Computed values

Q: What does r2SCAN meta-GGA give for LuSc5Au6Sb8 in I-4?
A: The bulk modulus is 90 GPa.

Q: What does r2SCAN meta-GGA give for PtSe in No. 84?
A: The bulk modulus is 132 GPa.

Q: What does r2SCAN meta-GGA give for TiV2Pt6 in Immm?
A: The bulk modulus is 237 GPa.

Q: What does r2SCAN+U give for delafossite cuprous ferrite?
A: The bulk modulus is 159 GPa.
Experiment gives it a bulk modulus of 148 GPa (powder, high-pressure X-ray diffraction).

Task: estimate the r2SCAN meta-GGA result for AlCeBO5 in C2/c.
Answer: bulk modulus 196 GPa

Task: estimate the r2SCAN meta-GGA result for Sn$_7$TiMg$_8$N$_{16}$ in No. 1.
Answer: bulk modulus 134 GPa

Q: What does r2SCAN+U give for FeMnO$_2$ in No. 115?
A: The bulk modulus is 113 GPa.

Task: estimate the r2SCAN meta-GGA result for Al$_4$NiSrSi$_2$ in No. 166.
Answer: bulk modulus 77 GPa

Task: estimate the r2SCAN meta-GGA result for Al$_5$Pd$_2$AgO$_{10}$H$_2$ in No. 166.
Answer: bulk modulus 200 GPa

Q: What does r2SCAN+U give for NiMg$_4$O$_5$ in No. 194?
A: The bulk modulus is 174 GPa.

Task: estimate the r2SCAN meta-GGA result for antiferroelectric orthorhombic lead hafnate.
Answer: bulk modulus 135 GPa
Experiment gives it a bulk modulus of 142 GPa (orthorhombic perovskite).

Q: What does r2SCAN meta-GGA give for Zr$_2$YN$_3$ in No. 139?
A: The bulk modulus is 226 GPa.

Q: What does r2SCAN meta-GGA give for CuAgBaGeTe$_4$ in No. 144?
A: The bulk modulus is 35 GPa.

Q: What does r2SCAN meta-GGA give for BeWSiC$_2$ in No. 156?
A: The bulk modulus is 208 GPa.

Task: estimate the r2SCAN+rVV10 result for Hg$_5$Se$_4$S in No. 160.
Answer: bulk modulus 55 GPa

Q: What does r2SCAN meta-GGA give for Hf$_4$NH$_5$ in No. 160?
A: The bulk modulus is 175 GPa.